Computed values

Crystal, Symmetry, Case, experimental value, Method, Remark, Result
LaZnSbO, P4/nmm, "(102) surface, ending in ZnO over Sb, from the bulk band edges", -, HSE06, -, EA 3.23 eV
Pt3CuAg2, No. 164, "(0001) face, outermost layer Ag, subsurface Pt and Cu", -, r2SCAN, -, E_vac − EF 4.77 eV
sodium chloride, -, "(100) face, outermost layer NaCl, subsurface NaCl, from the bulk band edges", NaCl (Fm-3m): electron affinity 0.8 eV (published photoelectric threshold minus luminescence-excitation gap), r2SCAN, -, EA 1.02 eV
Ti3Fe2Ga3, No. 189, "(10-10) face, outermost layer Ga, subsurface Fe", -, r2SCAN, -, E_vac − EF 4.57 eV
LiDySn, No. 186, "(10-10) face, outermost layer 2 Dy, subsurface Li2Sn2", -, r2SCAN, -, E_vac − EF 2.56 eV
LiYbSb, No. 62, isolated Si solute atom, -, r2SCAN, it replaces Sb, E_sol at the solubility limit -0.22 eV; solute-induced volume change -8.8 Å³ per solute atom
YHfAu4, P4/mmm, "(100) surface, ending in YAu2 over HfAu2", -, r2SCAN, -, E_vac − EF 3.60 eV
Cu2CdSiTe2S2, No. 5, "(001) face, outermost layer half a layer of Cd, subsurface Te, from the bulk band edges", -, HSE06, -, ionization energy 5.15 eV
GaxIn1−xTaO4 (x = 0.9), No. 13, configurationally random alloy, -, r2SCAN, -, alloy mixing energy E_mix 5.6 meV/atom; interaction parameter of mixing Ω_mix 0.373 eV per shared site; mass per unit volume 8.22 g cm⁻³; relative excess volume V^E/V_Vegard 0.0 %
Fe5Ge, No. 164, "(10-10) face, outermost layer 2 Fe, subsurface FeGe", -, r2SCAN, -, isotropic surface stress f (tensile positive) 1.0 N/m
P4ON6, No. 58, N on the O site, -, r2SCAN with HSE06 band edges, -, unpaired-spin count for q = +1 0.00; unpaired-spin count for q = 0 1; unpaired-spin count for q = -1 0.00
In2GeTe, No. 122, "(110) face, outermost layer In, subsurface GeTe", -, r2SCAN+rVV10, -, outward displacement of the outermost In atoms relative to the slab centre -0.60 angstrom